DFT-r2SCAN run on NaBaAsO4 [P3m1] finished: heat of formation = -2.26 eV per atom
DFT-r2SCAN run on rhombohedral Al₃Pu [R3̄m, #166] finished: heat of formation = -0.38 eV per atom; vs experimental value: formation enthalpy = -180.7 kJ/mol (9-layer polytype, solution calorimetry)
DFT-r2SCAN run on tetragonal NiNa₂RbO₂ [I4/mmm, #139] finished: heat of formation = -1.20 eV per atom
r2SCAN+rVV10 run on monoclinic U₂AcCs₃Se₆ [C2/m, #12] finished: heat of formation = -1.78 eV per atom